Computed values

1. w-BN in P63mc, (11-20) surface, 12.7 Å film: TPSS conduction band minimum below the vacuum level 2.50 eV [experiment: BN (cubic, F-43m): electron affinity = -0.3 eV]
2. ZnMg2O3 in P-3m1, gold substituting for zinc, 1 in 4: rSCAN (remark: doubtful: it includes the strain energy of another functional's geometry) energy of substitution 5.13 eV
3. AlGa2InAs4 in Pm, neutral gallium on the aluminum site, 32-atom cell: HSE06 hybrid DFT calculated HOMO-LUMO gap 0.797 eV
4. M'-type TaYO4, hydrogen substituting for oxygen (3-fold site), 1 in 16: GGA-PBEsol calculated largest gap near EF 3.661 eV, calculated HOMO-LUMO gap 0.296 eV [experiment: TaYO4 (P2/c): optical gap = 5.1 eV (at an unstated temperature, from absorption and luminescence, on a powder)]
5. CuAlSnO4 in Imma, N substituting for O (2-fold site), 4.17% N: GGA-PBE length of lattice vector a 5.838 Å, length of lattice vector b 6.316 Å, unit-cell edge length c 8.705 Å, average distance from the dopant site to its nearest neighbor 1.892 Å, volume change per atom -0.149 %
6. In8TeSSe6 in Cm: PBE+D3(BJ) length of lattice vector a 34.13 Å, length of lattice vector b 4.056 Å, unit-cell edge length c 7.014 Å
7. AlBAs2 (110) in C2/m, 7.0 Å film: PET-MAD-S 1.6 (machine-learned potential) surface energy 1.01 J/m2
8. SnGeSi2O8 in Pm: GGA-PBEsol relative permittivity εr (electronic contribution, averaged over directions) 4.002, static refractive index n(0) averaged over directions 2.001
9. Si2CGe in R3m: DFT-LDA near-Fermi-level density of states (DOS, window half-width ≈ 0.4 eV) 0.179 states/eV per atom
10. TaTiC (110) in Imma, 6.5 Å film: GGA-PBEsol surface energy 2.36 J/m2
11. TaC in Immm: GGA-PBE near-Fermi-level density of states (DOS, window half-width ≈ 0.4 eV) 0.311 states/eV per atom
12. MoGeSi in I4mm: GGA-PBEsol (remark: without LO-TO splitting) highest-frequency Γ mode without LO–TO splitting 365 1/cm
13. zinc-blende CuCl (110) in F-43m, 7.7 Å film: DFT-LDA (remark: doubtful: the cells may differ in a second way, such as a distortion that only some of them made, so their differences needn't come from the stated change) calculated bandgap energy 1.71 eV [experiment: bulk CuCl (F-43m): optical gap = 3.2 eV (Z3 exciton absorption)]
14. Cr3AlO4Cl4, sheet: GGA-PBEsol length of lattice vector a 3.807 Å, length of lattice vector b 6.310 Å, vertical height h between the lowest and highest atoms 5.032 Å
15. Heusler InCo2Fe: RPBE Fermi velocity averaged over the Fermi surface 5.808 10⁵ m/s, largest single-site spin moment (m_max) 2.814 μB
16. ZrSrO2 in R3m: GGA-PBEsol GH 35.19 GPa, modulus of elasticity (Hill average) 91.40 GPa, C11 174.6 GPa, C12 94.51 GPa, C13 24.75 GPa
17. Ge3SSeTe in P3m1: AM05 (remark: doubtful: it includes the strain energy of another functional's geometry) ΔEf -0.17 eV per atom
18. Ni2GeSi in Pmn21, (100) surface, 6.7 Å film: GGA-PBEsol mean nearest-neighbour (NN) spacing 2.272 Å, film thickness measured between the outermost atomic centers 5.115 Å, minimum nearest-neighbour distance 2.225 Å
19. hexagonal La2O3 (0001), 6.0 Å film: MACE-MPA-0+D3(BJ) (machine-learned potential) surface energy 0.94 J/m2
20. PdF2-type MgF2: GGA-PBE V/N 10.5 Å³/atom [experiment: MgF2 (P42/mnm): volume = 10.73 Å³/atom (diffraction)]
21. PdSe2 (010) in Pa-3, 12.5 Å film: DFT-LDA mean nearest-neighbour (NN) spacing 2.452 Å, film thickness measured between the outermost atomic centers 10.74 Å, minimum nearest-neighbour distance 2.404 Å
22. GaTeCl in Pnnm, ultrathin sheet, 2 layers: r²SCAN+D3(BJ) me* 0.31 m₀
23. ordered Cs0.5Rb0.5O (100) in Imm2, 8.4 Å film: GGA-PBE VBM depth below vacuum 1.89 eV
24. IrRuO4 in P-421m: MACE-MPA-0 (machine-learned potential) GH 82.46 GPa, modulus of elasticity (Hill average) 222.6 GPa, C11 279.1 GPa, C12 220.2 GPa, C13 203.7 GPa, C33 450.4 GPa
25. GaAlO3 in R-3, (11-20) surface, 4.9 Å film: DFT-LDA conduction band minimum below the vacuum level 5.06 eV
26. LiAgS (100) in Cmcm, 6.8 Å film: GGA-PBE calculated bandgap energy 2.12 eV
27. D03 Fe3Si (110), 7.9 Å film: GGA-PBEsol mean nearest-neighbour (NN) spacing 2.394 Å, film thickness measured between the outermost atomic centers 6.010 Å, minimum nearest-neighbour distance 2.383 Å
28. NiP2, (001)-oriented film, about 14 Å thick, with Se for the outermost P: r2SCAN meta-GGA WF 4.85 eV
29. CaAl2Si2-type Cd2BaAs2 (10-11), 7.1 Å film: PET-OMat-S (machine-learned potential) surface energy 0.28 J/m2
30. GaIn2Sb2As in Imm2: r²SCAN+D4 (remark: doubtful: it includes the strain energy of another functional's geometry) ΔEf -0.24 eV per atom
31. AlGe2TaO8 in I-4m2: DFT-LDA ΔEf -2.55 eV per atom
32. In4Ca4Sb3As in R3m: GGA-PBEsol speed of sound (shear waves, polycrystal) 2.211 km s⁻¹, θD from elastic constants 236.2 K